First-principles data

When TeOF2 in P21 is calculated with HSE06, the calculated least direct gap is 5.78 eV, the calculated band gap with spin-orbit coupling is 5.61 eV and the calculated least direct gap with spin-orbit coupling is 5.63 eV.

When C30H22N6 in P-1 is calculated with HSE06, the calculated least direct gap is 1.63 eV and the calculated band gap with spin-orbit coupling is 1.63 eV.

When the rubidium europium iodide RbEu2I5 in P2_1/c is calculated with HSE06, the calculated least direct gap is 3.53 eV and the calculated band gap with spin-orbit coupling is 3.21 eV.

We ran HSE06 on the lithium indium rhodium oxide LiInRh4O8 in F-43m and found that its calculated least direct gap is 2.35 eV and its calculated band gap with spin-orbit coupling is 2.35 eV.

When the potassium magnesium hafnium selenide K2MgHf2Se6 in C2/m is calculated with r²SCAN+rVV10, the calculated least direct gap is 2.19 eV and the calculated band gap with spin-orbit coupling is 1.51 eV.

When Zn2AsCl in I-42d is calculated with HSE06, the calculated least direct gap is 2.40 eV and the calculated band gap with spin-orbit coupling is 2.24 eV.

We ran HSE06 on the cesium cerium oxide Cs4CeO4 in C2/m and found that its calculated least direct gap is 3.75 eV and its calculated band gap with spin-orbit coupling is 3.40 eV.

We ran GW (G₀W₀@r²SCAN) on Bi3O4Cl in C2/c and found that its calculated least direct gap is 4.10 eV, its quasiparticle weight at valence top is 0.77, its quasiparticle weight at conduction bottom is 0.82, its calculated band gap with spin-orbit coupling is 3.75 eV and its calculated least direct gap with spin-orbit coupling is 3.83 eV. In the lab, it shows a band gap of 3.16 eV (powder, optical absorption edge).

We ran HSE06 on KDy(SO4)2·H2O in P21/c (remark: 4f levels left out) and found that its calculated least direct gap is 7.62 eV.

We ran HSE06 on the barium iridium oxide Ba7Ir6O19 in C2/m and found that its calculated least direct gap is 1.11 eV.

We ran HSE06 on the sodium strontium zirconium chloride Na2SrZrCl8 in P2/m and found that its calculated least direct gap is 3.93 eV and its calculated band gap with spin-orbit coupling is 3.93 eV.

We ran HSE06 on samarium manganite in Pnma (remark: 4f levels left out) and found that its calculated least direct gap is 1.73 eV.

We ran HSE06 on C7H8ClNOZn in P2_12_12_1 and found that its calculated least direct gap is 4.74 eV and its calculated band gap with spin-orbit coupling is 4.55 eV.

We ran HSE06 on the cesium rubidium cadmium fluoride Cs2RbCdF5 in Immm and found that its calculated least direct gap is 6.37 eV and its calculated band gap with spin-orbit coupling is 6.16 eV.

When C12H14I6N2 in P-1 is calculated with HSE06, the calculated least direct gap is 2.03 eV, the calculated band gap with spin-orbit coupling is 1.69 eV and the calculated least direct gap with spin-orbit coupling is 1.78 eV.

We ran HSE06 on SrCd2Br6·8H2O in P2_12_12 and found that its calculated least direct gap is 4.47 eV and its calculated band gap with spin-orbit coupling is 4.24 eV.

We ran HSE06 on the rubidium copper magnesium sulfide RbCuMgS2 in Cmme and found that its calculated least direct gap is 3.42 eV and its calculated band gap with spin-orbit coupling is 3.41 eV.

We ran HSE06 on C16H10AuN6NaS6 in P2_1/c and found that its calculated least direct gap is 2.17 eV, its calculated band gap with spin-orbit coupling is 2.16 eV and its calculated least direct gap with spin-orbit coupling is 2.16 eV.

When C14H9BrN2 in P21 is calculated with r²SCAN+rVV10, the calculated least direct gap is 2.63 eV.

When the cesium lead copper fluoride Cs2PbCuF6 in Fm-3m is calculated with HSE06, the calculated least direct gap is 3.33 eV and the calculated band gap with spin-orbit coupling is 3.10 eV.

When the aluminum rhodium fluoride AlRhF6 in R-3 is calculated with HSE06, the calculated least direct gap is 4.38 eV and the calculated band gap with spin-orbit coupling is 4.35 eV.

We ran HSE06 on PrMoO4Br in P-1 (remark: 4f levels left out) and found that its calculated least direct gap is 3.49 eV.

When the cesium potassium gold antimonide Cs3KAu2Sb2 in Pm is calculated with r²SCAN+rVV10, the calculated least direct gap is 1.26 eV and the calculated band gap with spin-orbit coupling is 1.10 eV.

When the nickel indium plutonium oxide NiIn2PuO8 in C2/m is calculated with HSE06, the calculated least direct gap is 1.77 eV.